Simulation summary

| Formula | Symmetry | Case | Functional | Remark | Result | experiment |
|---|---|---|---|---|---|---|
| orthorhombic SmAlO3 | - | - | DD-RSH-CAM | 4f levels left out | calculated band gap 7.46 eV | - |
| Ti3W2O12 | Pbcn | - | r2SCAN, Reuss's bound at 300 K | - | Reuss bulk modulus at 300 K by r2SCAN 58.5 GPa | - |
| LuMgCrS4 | Imma | (110) surface | r2SCAN meta-GGA | - | ionization potential 5.43 eV | - |
| hexagonal LaF3 | P63/mmc | - | HSE06+D3 | - | volume 13.5 Å³/atom | volume 13.70 Å³/atom (diffraction) |
| hexagonal ThNbSi3 | P63/mmc | - | r2SCAN meta-GGA | - | magnetic moment 0.00 μB/atom | - |
| Ta2NbAu2 | I4/mmm | - | r2SCAN meta-GGA | - | magnetic moment 0.00 μB/atom | - |
| monoclinic Sr3Ta2O8 | C2/c | - | HSE06 hybrid DFT | - | volume 15.3 Å³/atom | - |
| orthorhombic Sc6ZnTe2 | Pnma | - | r2SCAN meta-GGA | - | volume 23.2 Å³/atom | - |
| monoclinic LiTa3O8 | P21/c | - | r2SCAN meta-GGA | - | shear modulus 71 GPa; Young's modulus 178 GPa | - |
| monoclinic ordered Sc2Se0.5S2.5 | C2/m | - | r2SCAN+rVV10 | - | shear modulus 36 GPa; Young's modulus 90 GPa | - |
| Cu7Te4 | P-3m1 | - | r2SCAN+rVV10 | - | formation energy -0.07 eV/atom | - |
| monoclinic Hf2Sb3Te | P21/m | - | r2SCAN+rVV10 | - | shear modulus 40 GPa; Young's modulus 104 GPa | - |
| cubic ZrIr | Pm-3m | - | r2SCAN, from the Fermi surface | - | mean plasma frequency 7.50 eV | - |
| tetragonal PbB2Se4 | I422 | - | HSE06 hybrid DFT | - | volume 22.3 Å³/atom | - |
| orthorhombic BaAu3Cd2 | Cmcm | - | r2SCAN meta-GGA | - | volume 24.9 Å³/atom | - |
| SrGe2 | Pnma | - | DD-RSH-CAM with spin-orbit coupling | - | calculated band gap 0.75 eV | - |
| orthorhombic ScHf2Sn | Cmcm | - | r2SCAN meta-GGA | - | volume 23.4 Å³/atom | - |
| weberite-type Ba2U2O7 | - | - | r2SCAN+U | - | density 7.50 g/cm³; energy above competing phases -84 meV/atom | - |
| monoclinic ordered Zr0.5Ti0.5Te2 | P2/m | - | phonons alone in r2SCAN, at 300 K | relaxed again to a volume 10% larger than its try's | mean free path of electrons at 300 K in r2SCAN 4.3 nm | - |
| rhombohedral AlAsO3 | R-3 | - | HSE06+D3 | - | share of the heat-carrying phonons' scattering that is by four-phonon collisions at 300 K by the Boltzmann equation in HSE06 2.0 %; free path beyond which half of the heat is carried at 300 K by the Boltzmann equation in HSE06 158.5 nm; mean lattice thermal conductivity with one isotope of each element at 300 K by the Boltzmann equation in HSE06 37.25 W/(m K) | - |
| monoclinic Ag5InSn | C2/c | - | r2SCAN meta-GGA | - | bulk modulus 86 GPa | - |
| monoclinic K2Ta3Cl9 | C2/m | - | r2SCAN meta-GGA | without LO-TO splitting | highest zone-center phonon 332 cm-1 | - |
| monoclinic Li2Cr(CO3)(PO4) | P21 | - | derived from Berry phases under strain for piezoelectricity (r2SCAN+U, with HSE06's ε∞) | - | sensing figure of a clamped film 3.7 GV/m | - |
| tetragonal Ba2HfO4 | I4/mmm | - | B3LYP | - | calculated band gap 5.27 eV | - |
| orthorhombic NdFeO3 | Pnma | - | r2SCAN meta-GGA | 4f moments left out | magnetic moment 0.00 μB/atom | - |
| tetragonal Hf5Bi4 | I4/m | - | r2SCAN meta-GGA | - | density 12.12 g/cm³; energy above competing phases 18 meV/atom; cohesive energy 4.77 eV/atom; states at Fermi level 0.78 per eV per atom | - |
| rhombohedral LiSbO3 | R-3 | - | r2SCAN meta-GGA | - | bulk modulus 81 GPa | - |
| orthorhombic Pr2Cu5Al5 | Pmmm | - | r2SCAN meta-GGA | - | shear modulus 65 GPa; Young's modulus 162 GPa | - |
| cubic GaTi3N4 | Pm-3m | - | r2SCAN meta-GGA | - | resistivity at 300 K of a square wire 8 nm wide in r2SCAN, with any correction for spin-orbit coupling 35.2 μΩ cm; Drude lifetime of the electrons at 300 K in r2SCAN, with any correction for spin-orbit coupling 4.1 fs; phonon-limited resistivity at 77 K by Ziman's formula in r2SCAN, with any correction for spin-orbit coupling 3.49 μΩ cm; plasma energy in r2SCAN, with any correction for spin-orbit coupling 6.38 eV; rise of the phonon-limited resistivity with temperature at 300 K 0.400 % per K; ratio of the highest to the lowest resistivity by direction in r2SCAN, with any correction for spin-orbit coupling 1.00 | - |
| MgZn4S5 | I-4 | temperature: 600, bands: hse06, carriers: electrons, doping: 19 | phonons at Γ and the response to a field (r2SCAN+rVV10) | - | static permittivity, as AMSET was given it 7.9; polar phonon's effective energy 44 meV | - |
| monoclinic Cu2HgSnSeS3 | Cm | - | HSE06+D3 | - | calculated least direct gap 0.78 eV; density 6.03 g/cm³ | - |
| cubic ordered Cd0.25Zn0.75S(2 1 0) | P-43m | - | r2SCAN meta-GGA | - | surface energy 0.66 J/m2 | - |